Calculated properties

compound, symmetry, functional, atomic volume [Å3/atom], measured
Sn2CuAu, "Imm2, #44", DFT-PBEsol, 20, -
SnCdNa2S4, "I-42m, #121", DFT-PBEsol, 22, -
YCl3 (yttrium trichloride), "Pm-3m, #221", DFT (LDA), 34, YCl3 (C2/m): volume = 31.05 Å³/atom (diffraction)
SrLi2GeS4, "I-42m, #121", DFT-PBEsol, 20, "volume = 20.73 Å³/atom (293 K, diffraction)"
AuPt4, "C2/m, #12", DFT-PBE, 16, -
GeSi4C5, "I-4m2, #119", GFN1-xTB (tight binding), 11, -
Pd2NiSb4, "Cm, #8", WC, 21, -
CdPb3SeTe3, "Amm2, #38", GFN1-xTB (tight binding), 29, -
SnGe3C4, Pm, PET-OMat-S (machine-learned potential), 14, -
Pd2TeSe3, "P21, #4", DFT-PBEsol, 20, -
Hg2TeS, "P-4m2, #115", DFT (LDA), 29, -
Sc4AlInN6, Cm, MACE-MPA-0 (machine-learned potential), 11, -
Ge4S2TeSe, "Pc, #7", rev-vdW-DF2, 24, -
ZnHgSeTe, "R3m, #160", Stillinger-Weber (force field), 28, -
Cd (elemental cadmium), "I4/mmm, #139", DFT-r2SCAN, 22, Cd (P63/mmc): volume = 21.59 Å³/atom (diffraction)
Ac4O4BrCl3, "I4mm, #107", DFT-r2SCAN, 22, -
CuGaS2 (copper thiogallate), "P3m1, #156", DFT-PBE, 19, CuGaS2 (I-42d): volume = 18.75 Å³/atom (diffraction)
D023 HfAl3, I4/mmm, MACE-MPA-0 (machine-learned potential), 17, -
KLiTa2O6, R3, SevenNet-0 (machine-learned potential), 13, -
HfZrS4, P2/m, SevenNet-l3i5+D3(BJ) (machine-learned potential), 22, -
Ga4In4AsP7, "Pm, #6", PET-OMAD-S+D3(BJ) (machine-learned potential), 22, -
NaLiVBiO6, R3, AM05, 13, -
Ga2In4Se5S, "Cm, #8", PBE+D3(BJ), 27, -
GeSiCSn, R3m, SevenNet-l3i5 (machine-learned potential), 18, -
IrO2, P42/mnm, DFT-PBEsol, 11, volume = 10.68 Å³/atom (diffraction)
In3AlGa2Zn3O12, Cm, DFT-PBEsol, 12, -
CdHgSe2, Pmn21, DFT-PBE, 30, -
indium monoantimonide-I, -, DFT (LDA), 33, volume = 33.98 Å³/atom (diffraction)
Ni3Pt, "P4/mmm, #123", EAM (force field), 12, -
CdZnMg8O10, "C2/m, #12", MACE-MPA-0 (machine-learned potential), 10, -
Al4CuPt, "R-3m, #166", DFT-r2SCAN, 16, -
Bi3SbSTe5, P1, PBE+D3(BJ), 32, -